Cu₂PdSnS₄ (I4̄2m, tetragonal) was studied in r2SCAN, where its EFG tensor eigenvalue V_zz for S equals 9.28 ×10²¹ V/m², its asymmetry parameter of the electric field gradient at S equals 0.29, its magnitude of the S quadrupole coupling constant equals 15.6 MHz and its highest ν_NQR(S) equals 7.89 MHz.
Within r2SCAN+U, MgInVO₄ (C2/m, monoclinic) is found to have an E_f of -2.42 eV per atom.
K₂NiRh₃F₁₂ (R3̄m, rhombohedral) was studied in r2SCAN+U, where its average Bader charge of K equals 0.94 e, its average Bader charge of Ni equals 1.52 e, its average Bader charge of Rh equals 1.55 e and its average Bader charge of F equals -0.67 e.
LaNb₃O₉ (P2₁/m, monoclinic) was studied in GW (G0W0 from r2SCAN), where its theoretical minimum direct band gap equals 4.12 eV, its quasi-particle pole strength at the valence band top equals 0.73, its quasi-particle pole strength at the conduction band bottom equals 0.78, its theoretical E_g (with SOC) equals 4.08 eV and its theoretical lowest direct bandgap including spin-orbit interaction equals 4.12 eV. Experiment gives LaNb3O9 (perovskite) a band gap of 3.22 eV.
CaRh3Sn2 (P6mm) was studied in r2SCAN (remark: metallic, and in good metals electrons carry most of the heat), where its K/μ equals 1.91, its P-wave velocity V_P equals 4.97 km/s, its transverse wave speed c_T equals 2.76 km/s, its average sound velocity equals 3.07 km/s, its Θ_D equals 337 K and its minimum lattice contribution to the thermal conductivity equals 0.79 W/mK.
Within r2SCAN, La₂CdO₂Se₂ (P4₂/nmc, tetragonal) is found to have a non-SOC r2SCAN band gap of 2.57 eV. In the lab, it shows a band gap of 3.3 eV (tetragonal, approximate).
Rb₃UNp₃S₈ (R3̄m, rhombohedral) was studied in r2SCAN+rVV10 shifted to the HSE06 gap, where its theoretical optical absorption onset relative to E_g equals 0.00 eV, its direct-transition absorption onset at α = 10 × 10⁴ cm⁻¹ equals 1.75 eV, its 589 nm absorption coefficient due to k-conserving transitions equals 15 per μm and its maximum theoretical PV efficiency for a 0.5-micrometer-thick absorber (direct absorption only) equals 32.9 %.
Within r2SCAN, Pt₆Cu₅Al (Cmmm, orthorhombic) is found to have a volume per atom of 13.5 Å³ per atom.
Within r2SCAN+rVV10, BaUI₆ (Cc, monoclinic) is found to have a normalized first moment of the occupied I 5p projected density of states about the VBM of -1.88 eV.
KSrMnCl6 (C2/c) was studied in r2SCAN+U+rVV10, where its average Bader charge of K equals 0.87 e, its average Bader charge of Sr equals 1.64 e, its average Bader charge of Mn equals 1.63 e and its average Bader charge of Cl equals -0.69 e.
Na₂Cd₃(P₂O₇)₂ (P1̄, triclinic) was studied in r2SCAN with spin–orbit coupling, where its valence-band spin-splitting energy equals 0.00 meV, its spin-splitting coefficient α_VB equals 0.00 eV Å, its conduction-band spin splitting equals 0.00 meV and its conduction band spin splitting parameter α_c equals 0.00 eV Å.
Within r2SCAN, Pu₃F₈ (Pm3̄m, cubic) is found to have a net spin moment of 1.45 μ_B/atom.
MnThTe₃ (Cmcm, orthorhombic) was studied in r2SCAN+rVV10, where its EFG tensor eigenvalue V_zz for Mn equals -4.52 ×10²¹ V/m², its asymmetry parameter of the electric field gradient at Mn equals 0.06, its magnitude of the Mn quadrupole coupling constant equals 36.1 MHz, its highest ν_NQR(Mn) equals 10.8 MHz, its EFG tensor eigenvalue V_zz for Th equals -13.6 ×10²¹ V/m² and its asymmetry parameter of the electric field gradient at Th equals 0.71.
Ni₄Cu₃ (I4/mmm, tetragonal) was studied in r2SCAN, where its modulus of rigidity equals 81.8 GPa, its elastic modulus equals 215 GPa, its negative ratio of transverse to axial strain equals 0.31, its crystal density equals 9.26 g/cc, its hydrostatic bulk modulus equals 192 GPa and its A_U equals 1.0.
RbCoRuCl₆ (C2, monoclinic) was studied in r2SCAN+U+rVV10, where its per-atom electron population of the occupied Rb(4p) states equals 6.0, its normalized first moment of the occupied Rb 4p projected density of states about the VBM equals -10.27 eV, its per-atom electron population of the occupied Co(3d) states equals 7.2, its normalized first moment of the occupied Co 3d projected density of states about the VBM equals -4.01 eV, its per-atom electron population of the occupied Ru(4d) states equals 6.6 and its normalized first moment of the occupied Ru 4d projected density of states about the VBM equals -2.26 eV.
Within GW (G0W0 from r2SCAN), MnSiN₂ (Pna2₁, orthorhombic) is found to have a theoretical band-gap energy of 3.81 eV. In experiments on it, the band gap is 3.5 eV (powder, diffuse reflectance).
RbAuSe₂ (Cmcm, orthorhombic) was studied in r2SCAN+rVV10, where its volume per atom equals 37.2 Å³ per atom.
Mg(VO)₂(PO₄)₂ (P2₁/c, monoclinic) was studied in r2SCAN+U shifted to the HSE06 gap, where its refractive index n_b at 589 nm equals 1.79, its RI at 589 nm (vibration direction 15° from a) equals 1.83 and its n(589 nm) at 14° from c equals 2.04.
Within r2SCAN, Ca4Ag3In (R-3m) is found to have a d_NN(Ca–Ag) of 3.15 angstrom and a d_NN(Ca–In) of 3.25 angstrom.
Sc₆OsZn₅ (Cmmm, orthorhombic) was studied in r2SCAN, where its mean interband ε″ (800–2500 nm) equals 16.
AgAl(SO4)2 (C2/m) was studied in r2SCAN, where its electron m* at 17° relative to [101] equals 0.60 m0, its effective electron mass in the b direction equals 0.61 m0 and its electron m* at 12° relative to [101̄] equals 0.69 m0.
Within r2SCAN, YMnSe₃ (Pnma, orthorhombic) is found to have a D(E_F) of 0.26 per eV per atom.
ZnIr₂S₄ (Fd3̄m, cubic) was studied in r2SCAN shifted to the HSE06 gap, where its refractive index in the long-wavelength limit equals 3.07, its high-frequency dielectric constant equals 9.39, its n(589 nm) equals 3.54, its direct-transition absorption onset at α = 1 × 10⁴ cm⁻¹ equals 2.18 eV, its theoretical optical absorption onset relative to E_g equals 0.05 eV and its direct-transition absorption onset at α = 10 × 10⁴ cm⁻¹ equals 2.54 eV.
Within r2SCAN+rVV10, LaI₂ (I4/mmm, tetragonal) is found to have a D(E_F) of 0.38 per eV per atom.
Within r2SCAN, LaCoCuGa₂ (P4/nmm, tetragonal) is found to have an E_f of -0.37 eV per atom.
Rb₂LiCmCl₆ (Fm3̄m, cubic) was studied in r2SCAN+rVV10, where its electron density-of-states effective mass equals 17 m0, its effective density of states in the conduction band at 300 K equals 1.8e+21 cm^-3, its energy difference from the first conduction band to the next with the same spin equals 0.15 eV, its energy distance to the bottom of the conduction band of opposite spin equals 1.05 eV, its effective mass of a hole (m*_h) equals 2.6 m0 and its hole density-of-states effective mass equals 9.6 m0.
The 99Ru Mössbauer spectrum of YRuB (P-6m2) was studied in r2SCAN, where its Ru isomer shift δ (vs. Ru metal) equals 0.23 mm/s, its Ru quadrupole coupling constant equals -0.10 mm/s, its EFG tensor eigenvalue V_zz for Ru equals -1.26 ×10²¹ V/m² and its asymmetry parameter of the electric field gradient at Ru equals 0.00.
CaZrBi (I4/mmm) was studied in r2SCAN+rVV10, where its absorptive part of the interband relative permittivity at 0.5 eV equals 23, its absorptive part of the interband relative permittivity at 0.75 eV equals 16, its absorptive part of the interband relative permittivity at 1 eV equals 11, its absorptive part of the interband relative permittivity at 1.25 eV equals 8.5, its absorptive part of the interband relative permittivity at 1.5 eV equals 12 and its absorptive part of the interband relative permittivity at 2 eV equals 7.1.
Within r2SCAN, Sc2Ga3Sn3 (Pmmm) is found to have an optical reflectivity R at 450 nm of 64 %, an optical reflectivity R at 550 nm of 69 %, an optical reflectivity R at 633 nm of 73 % and an optical reflectivity R at 650 nm of 72 %.
Within r2SCAN+rVV10, TlAl₂Br₈ (C2/m, monoclinic) is found to have a μ_0M of 0.020 T and a spin polarization P at the Fermi energy of 15 %.
Within r2SCAN+rVV10, C10H12N4O (P2/c) is found to have an elastic tensor component C46 of 0.5 GPa.
WFe₄Ir (F4̄3m, cubic) was studied in r2SCAN, where its W-site μ_spin magnitude (incl. SOC) equals 0.71 μ_B, its Fe-site μ_spin magnitude (incl. SOC) equals 2.50 μ_B, its Ir-site μ_spin magnitude (incl. SOC) equals 0.35 μ_B and its total spin mag. moment incl. SO coupling equals 9.15 μB per formula unit.